Calculated properties

In3Ga2Sb5 (Cm), Ge substituting for Ga, 1 in 6 | r²SCAN | lattice constant a 7.808 Å | b 22.64 Å | c-axis length 4.549 Å | average distance from the dopant site to its 4 nearest neighbors 2.731 Å | relative change in mean atomic volume 1.031 %
CuNiPtMo9 (P4mm), niobium incorporated on the molybdenum sublattice (next to 8 Mo and 4 Ni), 1 in every 36 substituted | SCAN+rVV10 (remark: doubtful: it includes the strain energy of another functional's geometry) | substitutional energy -0.1 eV
Au2La3 (Fmmm) | r²SCAN | Debye temperature from elastic constants 152.1 K
Co3Ru (P-3m1) | r²SCAN | density of states within about 0.2 eV of the Fermi energy 0.914 states/eV per atom | spin polarization near the Fermi level -42.30 % | largest single-site spin moment (m_max) 1.913 μ_B
MoSc2O6 (P42/mnm), (001) slab, 13.9 Å thick film | HISS | calculated band gap Eg 3.7 eV
Pd9PtNb2 (P4/mmm) | r²SCAN | lattice constant a 3.936 Å | c-axis length 11.78 Å
CaF2 (P-62m), neutral H interstitial, 27-atom cell | WC (remark: doubtful) | calculated largest spacing between adjacent energy levels near the Fermi level 2.695 eV; vs measured: undoped CaF2 (Fm-3m): band gap = 11.8 eV
chalcopyrite Ga0.5Al0.5As (I-42d) | HSE | calculated largest spacing between adjacent energy levels near the Fermi level 2.081 eV | calculated electronic gap between occupied and empty levels 2.081 eV
CrB-type ScSi (Cmcm), (100) slab, 5.9 Å thick film | r²SCAN | E_vac − EF 4.0 eV
ScTaO4 (P2/m), neutral Ta-on-Sc antisite, 24-atom cell | r2SCAN+D3(BJ) | calculated largest spacing between adjacent energy levels near the Fermi level 3.631 eV | calculated electronic gap between occupied and empty levels 0.000 eV
Pb6S3Se2Te (P-3m1), neutral tellurium-on-selenium antisite defect, 36-atom host supercell, chemical potentials taken from the elemental phases | HSE | formation enthalpy 0.4 eV
monoclinic HfO2 (P21/c) | HSE | formation energy from the elements -3.6 eV atom⁻¹; vs measured: formation enthalpy = -1113 kJ/mol (monoclinic, 298 K)